First-principles data

At the SevenNet-l3i5 (machine-learned potential) level, Sn2Pb2GeSTe4 [Imm2] shows a V/N of 32.0 Å3/atom.
According to PET-MAD-S 1.6 (machine-learned potential), Rh has a V/N of 13.8 Å3/atom. Experimentally, Rh (Fm-3m) has a volume of 13.75 Å³/atom (diffraction).
According to CHGNet 0.3.0 (machine-learned potential), Ag2YGaGeO6 [C2] has a V/N of 14.8 Å3/atom.
At the HSE level, YGe3 [Cmcm] ((100)-plane biaxial strain: -1%) shows a V/N of 20.3 Å3/atom.
According to r2SCAN+rVV10, KMgBiI6 [P312] ((0001)-plane biaxial strain: +0.5%) has a V/N of 42.6 Å3/atom.
At the GGA-PBEsol level, BaSr2Ti3O9 [P4/mmm] ((100)-plane biaxial strain: +1%) shows a V/N of 12.3 Å3/atom.
According to SevenNet-0 (machine-learned potential), MoRu5 [Cmmm] has a V/N of 14.3 Å3/atom.
According to GGA-PBEsol, In2O3 [Cmc21] has a V/N of 19.4 Å3/atom. As measured, In2O3 (R-3c) has a volume of 12.61 Å³/atom (diffraction).
According to HSE, Rh6CoNiAl8 [I4/mmm] (+1.5% biaxial strain in the (001) plane) has a V/N of 13.0 Å3/atom.
At the PET-OMAD-S (machine-learned potential) level, CdAg3 [Pm-3m] shows a V/N of 17.3 Å3/atom.
According to HSE, Ba4CoAu [C2/m] has a V/N of 46.0 Å3/atom.
At the r²SCAN level, Ni5Ag3 [Fmmm] (-2.4% uniaxial strain along [100]) shows a V/N of 13.0 Å3/atom.
At the GGA-PBEsol level, WNi3 [P63/mmc] shows a V/N of 11.5 Å3/atom.
According to MACE-MPA-0 (machine-learned potential), KRuO3 [Pm-3m] has a V/N of 12.3 Å3/atom.
At the HSE level, Y4P3Bi [Pm-3m] shows a V/N of 24.9 Å3/atom.
At the MACE-MPA-0 (machine-learned potential) level, SrCa2Pd9 [R-3m] shows a V/N of 19.3 Å3/atom.
At the Stillinger-Weber (force field) level, Cd5ZnS3Se3 [P3m1] ((10-10)-plane biaxial strain: -2.25%) shows a V/N of 24.5 Å3/atom.
According to rev-vdW-DF2, HgGaCl4 [P-1] (-1.2% [100] uniaxial strain) has a V/N of 26.8 Å3/atom.
At the HSE06+D3 level, C4H12F4O2Se2Sn2 [P-1] shows a V/N of 12.3 Å3/atom.
According to GGA-PBEsol, InGaZnO4 [R3m] has a V/N of 11.7 Å3/atom.
At the MACE-MPA-0 (machine-learned potential) level, ZnAl2SnO6 [R3] shows a V/N of 10.1 Å3/atom.
At the MACE-MPA-0 (machine-learned potential) level, TaCu [P4/nmm] shows a V/N of 15.2 Å3/atom.
At the r2SCAN+D3(BJ) level, WSBr4 [P-1] (at 2 GPa) shows a V/N of 26.3 Å3/atom. In the lab, WSBr4 (P21/c) at ambient pressure shows a volume of 29.21 Å³/atom (diffraction).
According to HSE, Nb8Sn3AuC4 [Imm2] has a V/N of 15.4 Å3/atom.
According to SOGGA, Y4AgAuZn2 [Pmm2] has a V/N of 22.0 Å3/atom.
According to rVV10, NbWMoS6 [P3m1] has a V/N of 18.9 Å3/atom.
At the r²SCAN level, LaSc3O6 [Imm2] ((010)-plane biaxial strain: +0.5%) shows a V/N of 12.7 Å3/atom.
At the r²SCAN level, TiWNiSi3 [Amm2] shows a V/N of 13.5 Å3/atom.
According to PET-MAD-S 1.6 (machine-learned potential), MgGeP2 [I-42d] (under 4.5 GPa pressure) has a V/N of 20.9 Å3/atom.
According to SG4, B2 RhIn has a V/N of 16.2 Å3/atom. Experimentally, it has a volume of 16.32 Å³/atom (diffraction).
At the GGA-PBEsol level, CoN [P-6m2] shows a V/N of 7.8 Å3/atom.
At the r²SCAN level, RbFeO6I [P312] (under 5 GPa pressure) shows a V/N of 14.3 Å3/atom.